According to r2SCAN, MgIrSi$_{2}$ in Cmcm has a principal component of the electric field gradient at the magnesium site of 3.14 ×10²¹ V/m², an asymmetry parameter of the electric field gradient at Mg of 0.97, a size of the Mg NMR quadrupolar coupling C$_{Q}$ of 15.1 MHz, a max. NQR freq. (Mg) of 4.02 MHz, a principal component of the electric field gradient at the silicon site of 3.01 ×10²¹ V/m² and an asymmetry parameter of the electric field gradient at Si of 0.31.

According to r2SCAN, Ti6AgBi2 in P-62m has a Ti 3d contribution to N(E$_{F}$) in states per eV per Ti atom of 1.04, an Ag 4d contribution to N(E$_{F}$) in states per eV per Ag atom of 0.11, a Bi 6s contribution to N(E$_{F}$) in states per eV per Bi atom of 0.004 and a Bi 6p contribution to N(E$_{F}$) in states per eV per Bi atom of 0.054.

According to r2SCAN, LaPdGa2 in R-3m has a real part ε$_{1}$ of the complex permittivity for 633 nm light of -3.9 and an imaginary relative permittivity (2nk) at 633 nm of 8.5.

At the r2SCAN+rVV10 level, C10H10Cl2N2O8 in P21/c shows a cell volume per atom of 9.9 A^3/atom.

At the r2SCAN level, Nd2(CN2)S2 in C2/m shows an electron effective mass at 7° from the a axis of 0.85 mₑ, an electron effective mass m$_{e}$* along the b direction of 1.2 mₑ and an electron effective mass m$_{e}$* at 7° from the (001) normal of 1.5 mₑ.

According to r2SCAN, hexagonal BaPtO₃ in P6₃cm, hexagonal has a principal component of the electric field gradient at the barium site of 7.42 ×10²¹ V/m², an asymmetry parameter of the electric field gradient at Ba of 0.02, a size of the Ba NMR quadrupolar coupling C$_{Q}$ of 42.3 MHz and a max. NQR freq. (Ba) of 21.2 MHz.

At the r2SCAN+rVV10 level, Cs$_{2}$CmCl$_{8}$ in C2/m shows a magnetic moment per Cm site of 6.36 μ_B.

In the lab, CeIn3 (Pm-3m) shows a bulk modulus of 67 GPa (cubic). According to r2SCAN, CeIn3 in Pm-3m has a normalized volume derivative of the magnetic moment, (V/M)(dM/dV) of 1.11 and a bulk modulus (K) of 56.4 GPa.

At the r2SCAN level, La$_{3}$Ni$_{2}$Rh$_{6}$Pt in R$\bar{3}$m shows a ρ × λ (worst axis) of 20.7 ×10⁻¹⁶ Ω m².

At the HSE06 level, Li6V2O7 in P-1 shows a largest magnitude of the magnetisation integrated over one V-centred atomic sphere of 0.75 μ_B.

According to r2SCAN+rVV10, C$_{5}$H$_{11}$NNiO$_{7}$S in P2$_{1}$ has an elastic stiffness C11 of 37.3 GPa, an elastic stiffness C12 of 25.7 GPa, an elastic stiffness C13 of 25.0 GPa, an elastic stiffness C22 of 37.2 GPa, an elastic stiffness C23 of 17.0 GPa and an elastic stiffness C33 of 34.7 GPa.

According to r2SCAN+rVV10, Sr$_{2}$Cu$_{2}$NpSe$_{5}$ in C2/m has an abs(m$_{spin}$) on Np (SOC) of 2.96 μ_B.